Calculations on monoclinic CuBi2Se3Cl (P21/m, no. 11) with r²SCAN+rVV10 yield a lattice thermal conductivity along the most conductive direction at 300 K (BTE, r2SCAN) of 1.19 W/m-K.
Calculations on chalcopyrite SnBeAs2 with r²SCAN yield a lattice thermal conductivity along the most conductive direction at 300 K (BTE, r2SCAN) of 26.69 W/m-K and a r2SCAN gain in phonon thermal conductivity at 300 K with all elements monoisotopic of 7.1 %.
With r²SCAN, we obtain for tetragonal MgBaSbF (P4/nmm, no. 129) a lattice thermal conductivity along the most conductive direction at 300 K (BTE, r2SCAN) of 4.31 W/m-K.
With r²SCAN+rVV10, we obtain for hexagonal InSe (P63mc, no. 186) (temperature: 300) a lattice thermal conductivity along the most conductive direction at 300 K (BTE, r2SCAN) of 11.28 W/m-K, an isotopically pure average lattice thermal conductivity at 300 K (r2SCAN, BTE) of 8.04 W/m-K, a τ_4ph⁻¹/τ_tot⁻¹ for heat-carrying modes (r2SCAN-BTE, T = 300 K) of 16.3 %, a r2SCAN BTE mean free path Λ50 at 50% thermal conductivity accumulation at 300 K of 81.2 nm, a κL along a at 300 K (BTE, r2SCAN) of 11.28 W/m-K and a phonon thermal conductivity along b at 300 K from r²SCAN Boltzmann transport calculations of 11.28 W/m-K. When InSe (γ, R3m) is measured, the thermal conductivity is 8.5 W/(m K) (in the basal plane).
With r²SCAN, we obtain for monoclinic GaScO3 (C2/m, no. 12) (temperature: 300) a lattice thermal conductivity along the most conductive direction at 300 K (BTE, r2SCAN) of 32.08 W/m-K, an isotopically pure average lattice thermal conductivity at 300 K (r2SCAN, BTE) of 22.17 W/m-K, a τ_4ph⁻¹/τ_tot⁻¹ for heat-carrying modes (r2SCAN-BTE, T = 300 K) of 3.7 %, a r2SCAN BTE mean free path Λ50 at 50% thermal conductivity accumulation at 300 K of 61.4 nm, a κL along a at 300 K (BTE, r2SCAN) of 15.35 W/m-K and a phonon thermal conductivity along b at 300 K from r²SCAN Boltzmann transport calculations of 32.08 W/m-K.
Calculations on AgMg2F5 (Cmcm) with r²SCAN yield a lattice thermal conductivity along the most conductive direction at 300 K (BTE, r2SCAN) of 4.47 W/m-K.
Calculations on stishovite (SiO2) (P42/mnm) with r²SCAN yield a lattice thermal conductivity along the most conductive direction at 300 K (BTE, r2SCAN) of 119.61 W/m-K.
Calculations on löllingite (FeAs2) (temperature: 300) with r²SCAN yield a lattice thermal conductivity along the most conductive direction at 300 K (BTE, r2SCAN) of 41.33 W/m-K, an isotopically pure average lattice thermal conductivity at 300 K (r2SCAN, BTE) of 38.30 W/m-K, a τ_4ph⁻¹/τ_tot⁻¹ for heat-carrying modes (r2SCAN-BTE, T = 300 K) of 6.0 %, a r2SCAN BTE mean free path Λ50 at 50% thermal conductivity accumulation at 300 K of 50.1 nm, a κL along a at 300 K (BTE, r2SCAN) of 37.77 W/m-K and a phonon thermal conductivity along b at 300 K from r²SCAN Boltzmann transport calculations of 35.11 W/m-K.
With r²SCAN+rVV10, we obtain for chalcopyrite CdSiSb2 a lattice thermal conductivity along the most conductive direction at 300 K (BTE, r2SCAN) of 5.96 W/m-K.
Calculations on tetragonal ZnCdS2 (P-4m2, no. 115) with r²SCAN yield a lattice thermal conductivity along the most conductive direction at 300 K (BTE, r2SCAN) of 14.39 W/m-K.
Calculations on hexagonal SrAs2O6 (P63/mcm, no. 193) with r²SCAN yield a lattice thermal conductivity along the most conductive direction at 300 K (BTE, r2SCAN) of 18.85 W/m-K.
Calculations on pyrochlore Hf2La2O7 (Fd-3m, no. 227) (temperature: 300) with r²SCAN yield a lattice thermal conductivity along the most conductive direction at 300 K (BTE, r2SCAN) of 2.83 W/m-K, an isotopically pure average lattice thermal conductivity at 300 K (r2SCAN, BTE) of 2.83 W/m-K, a τ_4ph⁻¹/τ_tot⁻¹ for heat-carrying modes (r2SCAN-BTE, T = 300 K) of 13.7 %, a r2SCAN BTE mean free path Λ50 at 50% thermal conductivity accumulation at 300 K of 20.1 nm, a κL along a at 300 K (BTE, r2SCAN) of 2.83 W/m-K and a phonon thermal conductivity along b at 300 K from r²SCAN Boltzmann transport calculations of 2.83 W/m-K.
With r²SCAN, we obtain for Ag2BeSnSe4 (I-42m) a lattice thermal conductivity along the most conductive direction at 300 K (BTE, r2SCAN) of 1.18 W/m-K.
With r²SCAN, we obtain for rhombohedral Y2S3 (R-3c, no. 167) a lattice thermal conductivity along the most conductive direction at 300 K (BTE, r2SCAN) of 6.62 W/m-K.
Calculations on tetragonal Cd2OS (I-42d, no. 122) with r²SCAN yield a lattice thermal conductivity along the most conductive direction at 300 K (BTE, r2SCAN) of 5.33 W/m-K.
Calculations on KZn4Sb3O12 (R3) with r²SCAN yield a lattice thermal conductivity along the most conductive direction at 300 K (BTE, r2SCAN) of 5.77 W/m-K.
Calculations on monoclinic NbTaO4 (C2/m, no. 12) with r²SCAN yield a lattice thermal conductivity along the most conductive direction at 300 K (BTE, r2SCAN) of 14.74 W/m-K.
Calculations on rhombohedral LuLi3O3 (R-3, no. 148) with r²SCAN yield a lattice thermal conductivity along the most conductive direction at 300 K (BTE, r2SCAN) of 4.77 W/m-K.
With r²SCAN+rVV10, we obtain for rhombohedral InGeTe3 (R-3, no. 148) (temperature: 300) a lattice thermal conductivity along the most conductive direction at 300 K (BTE, r2SCAN) of 2.23 W/m-K, an isotopically pure average lattice thermal conductivity at 300 K (r2SCAN, BTE) of 1.74 W/m-K, a τ_4ph⁻¹/τ_tot⁻¹ for heat-carrying modes (r2SCAN-BTE, T = 300 K) of 6.5 %, a r2SCAN BTE mean free path Λ50 at 50% thermal conductivity accumulation at 300 K of 35.9 nm, a κL along a at 300 K (BTE, r2SCAN) of 2.23 W/m-K and a phonon thermal conductivity along b at 300 K from r²SCAN Boltzmann transport calculations of 2.23 W/m-K. Experiment gives it a thermal conductivity of 0.78 W/(m K) (polycrystal, 295 K, laser flash with Dulong-Petit heat capacity).
With r²SCAN, we obtain for tetragonal SnZnCuAgTe4 (I-4, no. 82) (temperature: 300) a lattice thermal conductivity along the most conductive direction at 300 K (BTE, r2SCAN) of 3.58 W/m-K, an isotopically pure average lattice thermal conductivity at 300 K (r2SCAN, BTE) of 3.48 W/m-K, a 4-phonon to total scattering rate ratio τ_4ph⁻¹/τ_tot⁻¹ for heat-carrying modes at 300 K (r2SCAN) of 19.7 %, a r2SCAN BTE mean free path Λ50 at 50% thermal conductivity accumulation at 300 K of 100.6 nm, a κL along a at 300 K (BTE, r2SCAN) of 3.58 W/m-K and a phonon thermal conductivity along b at 300 K from r²SCAN Boltzmann transport calculations of 3.58 W/m-K.
With r²SCAN+rVV10, we obtain for β-PbO a lattice thermal conductivity along the most conductive direction at 300 K (BTE, r2SCAN) of 7.22 W/m-K.
With r²SCAN+rVV10, we obtain for CsCu3TiSe4 (P21/m) a lattice thermal conductivity along the most conductive direction at 300 K (BTE, r2SCAN) of 1.02 W/m-K.
Calculations on orthorhombic ZnNa2Se2 (Ibam, no. 72) with r²SCAN+rVV10 yield a lattice thermal conductivity along the most conductive direction at 300 K (BTE, r2SCAN) of 1.54 W/m-K.
With r²SCAN+rVV10, we obtain for Cu2HgSiTe3Se (Cm) a lattice thermal conductivity along the most conductive direction at 300 K (BTE, r2SCAN) of 1.98 W/m-K.
Calculations on Cu2CdSiSe2S2 (C2) with r²SCAN yield a lattice thermal conductivity along the most conductive direction at 300 K (BTE, r2SCAN) of 3.54 W/m-K.
With r²SCAN, we obtain for hexagonal GaCa3N3 (P63/m, no. 176) a lattice thermal conductivity along the most conductive direction at 300 K (BTE, r2SCAN) of 8.84 W/m-K and a r2SCAN gain in phonon thermal conductivity at 300 K with all elements monoisotopic of 1.2 %.
With r²SCAN, we obtain for BaNiO3 (P63cm) (temperature: 300, grain: 20) a lattice thermal conductivity along the most conductive direction at 300 K (BTE, r2SCAN) of 39.34 W/m-K, an isotopically pure average lattice thermal conductivity at 300 K (r2SCAN, BTE) of 15.87 W/m-K, a τ_4ph⁻¹/τ_tot⁻¹ for heat-carrying modes (r2SCAN-BTE, T = 300 K) of 12.0 %, a r2SCAN BTE mean free path Λ50 at 50% thermal conductivity accumulation at 300 K of 22.5 nm, a κL along a at 300 K (BTE, r2SCAN) of 2.63 W/m-K and a phonon thermal conductivity along b at 300 K from r²SCAN Boltzmann transport calculations of 2.63 W/m-K.
With r²SCAN, we obtain for orthorhombic Sc2CaO4 (Pnma, no. 62) (temperature: 300) a lattice thermal conductivity along the most conductive direction at 300 K (BTE, r2SCAN) of 11.29 W/m-K, an isotopically pure average lattice thermal conductivity at 300 K (r2SCAN, BTE) of 7.01 W/m-K, a τ_4ph⁻¹/τ_tot⁻¹ for heat-carrying modes (r2SCAN-BTE, T = 300 K) of 9.2 %, a r2SCAN BTE mean free path Λ50 at 50% thermal conductivity accumulation at 300 K of 19.2 nm, a κL along a at 300 K (BTE, r2SCAN) of 4.88 W/m-K and a phonon thermal conductivity along b at 300 K from r²SCAN Boltzmann transport calculations of 11.29 W/m-K.
With r²SCAN+rVV10, we obtain for defect chalcopyrite In2HgTe4 a lattice thermal conductivity along the most conductive direction at 300 K (BTE, r2SCAN) of 1.53 W/m-K.
With r²SCAN+rVV10, we obtain for hexagonal ZnKAs (P63/mmc, no. 194) a lattice thermal conductivity along the most conductive direction at 300 K (BTE, r2SCAN) of 5.77 W/m-K.
With r²SCAN+rVV10, we obtain for rhombohedral Ga4CdAs4S (R3m, no. 160) a lattice thermal conductivity along the most conductive direction at 300 K (BTE, r2SCAN) of 18.92 W/m-K.
With r²SCAN+rVV10, we obtain for half-Heusler RhScTe a lattice thermal conductivity along the most conductive direction at 300 K (BTE, r2SCAN) of 14.41 W/m-K.